We ran HSE06+D3(BJ) on SeTaTe3Zr in P3m1, No. 156 and found that its electronic density of states near the Fermi level (within about 0.2 eV) is 0.407 states/eV per atom.

When NiTi2 in I4/mcm, No. 140 (constrained to the Hf2Ni lattice) is calculated with LDA, the electronic density of states near the Fermi level (within about 0.2 eV) is 1.895 states/eV per atom.

We ran MACE-MPA-0 (machine-learned potential) on Fe2Ge4IrRuSr2 in C222, No. 21 and found that its isotropic shear modulus μ (Hill approximation) is 39.76 GPa, its Hill-averaged Young's modulus is 100.5 GPa, its ω_max(Γ) of the simulation cell is 237.8 1/cm, its enthalpy of mixing ΔH_mix from the I-4m2 end members SrRuFeGe2 and SrIrFeGe2 is 2.331 meV per atom, its νH is 0.264 and its vL (polycrystal) is 4.059 km/s.

Measurements on unstrained MoP2 (orthorhombic Cmc21) find a band gap of 0 eV (metallic, no gap). When molybdenum diphosphide (MoP2) in Cmc2_1, No. 36 (-1.5% uniaxial deformation along [100]) is calculated with LAK, the calculated band gap is 0.00 eV.

When AgHf2Ni in Amm2, No. 38 is calculated with PBEsol, the ΔHf is -0.14 eV/atom.

We ran r²SCAN+D3(BJ) on Sb4Se3 in R-3m, No. 166 and found that its unit-cell parameter a is 4.115 Å, its unit-cell edge length c is 40.64 Å, its mass per unit volume is 6.050 g/cc, its average nearest-neighbour interatomic distance is 2.852 Å, its min. Se–1NN distance is 2.812 Å and its d_max from Se to its first coordination shell is 2.995 Å.

We ran HSE06 on MoSnW in I4/mmm, No. 139 (under 1.5 GPa) and found that its volume per atom is 18.3 Å³/atom.

We ran r²SCAN+rVV10 on rhombohedral nickel carbide and found that its electronic density of states near the Fermi level (within about 0.4 eV) is 0.575 states/eV per atom.

We ran HSE06 on AlNaTe2 in C2, No. 5 and found that its calculated Eg^dir is 3.281 eV.

When Pb2SeTe in Pmm2, No. 25 (+1.6% uniaxial deformation along [010]) is calculated with PET-MAD-S 1.6 (machine-learned potential), the volume per atom is 33.5 Å³/atom.

When Ca3PbS4 in P4/mmm, No. 123 is calculated with r²SCAN, the volume per atom is 24.1 Å³/atom.

When BeCd3S3Se in P3m1 (at 1 GPa) is calculated with PBEsol, the volume per atom is 22.4 Å³/atom.

We ran r²SCAN on AgAl4Co4Ru in P2/m, No. 10 and found that its calculated band gap is 0.00 eV.

We ran PBEsol on C5NbTiW3 in P3m1, No. 156 and found that its lowest zone-centre optic mode frequency (negative when imaginary) is 75.26 1/cm.

When Au2Si2Y in I4/mmm, No. 139 is calculated with r²SCAN, the compression modulus is 128 GPa.

When ZrNb2ReS8 in P3m1 (+0.8% biaxial strain in the (0001) plane) is calculated with vdW-DF (remark: doubtful: a missing or small moment may come from starting with too little spin, or none), the magnetic moment per atom is 0.00 μB per atom.

When Rb2CdCl2Br2 in I4/mmm is calculated with r²SCAN, the unit-cell parameter a is 5.249 Å, the unit-cell edge length c is 16.96 Å, the mass per unit volume is 3.652 g/cc and the average nearest-neighbour interatomic distance is 2.894 Å.

When Al3As2N in I-4m2, No. 119 (-0.75% uniaxial deformation along [110]) is calculated with r²SCAN, the mean lateral strain ε_lat is 0.257 %.

When CaMgO6SrTe in Cm, No. 8 is calculated with r²SCAN, the ω_max(Γ) of the simulation cell is 765.0 1/cm.

We ran PBEsol on Ti4NO in P2/m (on the lattice of Ti4CO) and found that its calculated band gap is 0.00 eV.

When C2GeSi4Sn5 in Cm, No. 8 is calculated with PBEsol, the ω_max(Γ) of the simulation cell is 783.3 1/cm and the enthalpy of mixing ΔH_mix from the Imm2 end members Ge3Si2C and Sn3Si2C is 40.72 meV per atom.

We ran M11-L on As3BGa2 in Imm2, No. 44 and found that its calculated band gap is 1.03 eV.

We ran r²SCAN on Li3SbSe4 in I-42m, No. 121 and found that its volume per atom is 25.3 Å³/atom.

When AsBa4Sb in P4/mmm, No. 123 is calculated with r²SCAN, the mass per unit volume is 4.763 g/cc, the average nearest-neighbour interatomic distance is 3.437 Å, the unit-cell parameter a is 5.685 Å, the unit-cell edge length c is 8.046 Å and the average distance from the Ba site to its 10 nearest neighbors is 3.806 Å.